Calculated properties

1. rock-salt MgS (space group Fm-3m): PET-OMAD-S (machine-learned potential) bulk modulus 71 GPa [measured: bulk modulus = 78.9 GPa]
2. Au, at 4 GPa: GGA-PBEsol density of states within about 0.2 eV of the Fermi level 0.280 states/eV per atom, mean Fermi velocity 13.45 10⁵ m/s, Drude plasma energy (mean over directions) 9.036 eV, resistivity times mean free path, ρλ (mean over directions) 8.234 10⁻¹⁶ Ω m² [measured: Au (Fm-3m) at ambient pressure: plasma energy = 9 eV]
3. rock-salt SrS (space group Fm-3m), +1.2% uniaxial strain along [111]: GGA-PBEsol (remark: without LO-TO splitting) highest zone-center phonon frequency 184 cm⁻¹ [measured: unstrained SrS (NaCl type, Fm-3m): zone-centre TO phonon = 194 cm⁻¹]
4. B3 ZnO, at 2 GPa: PET-MAD-S 1.6+D3(BJ) (machine-learned potential) volume 12 Å³ per atom [measured: ZnO (P63mc) at ambient pressure: volume = 11.90 Å³/atom (293 K, diffraction)]
5. fluorite-type SrBr₂: PW91 volume 34 Å³ per atom [measured: SrBr2 (P4/n): volume = 32.22 Å³/atom (diffraction)]
6. cubic Cs₂NaYBr₆ (space group Fm-3m, No. 225), on the lattice of Cs2NaYCl6: DFT-LDA mean electron effective mass 0.81 electron masses
7. β-PdCu: GGA-PBEsol mean Fermi velocity 3.686 10⁵ m/s, shear modulus (Hill average) 53.34 GPa, Young's modulus (Hill average) 146.0 GPa, elastic constant C11 208.8 GPa, elastic constant C12 173.1 GPa, elastic constant C44 106.4 GPa
8. trigonal CaMg₂Sb₂ (space group P-3m1, No. 164): HSE06@PBE calculated band gap 1.3 eV
9. trigonal AuPd₂In (space group P-3m1, No. 164), on the lattice of AuAg2In: PET-MAD-S 1.6 (machine-learned potential) shear modulus (Hill average) 24.17 GPa, Young's modulus (Hill average) 66.49 GPa, elastic constant C11 119.1 GPa, elastic constant C12 76.13 GPa, elastic constant C13 67.66 GPa, elastic constant C33 142.7 GPa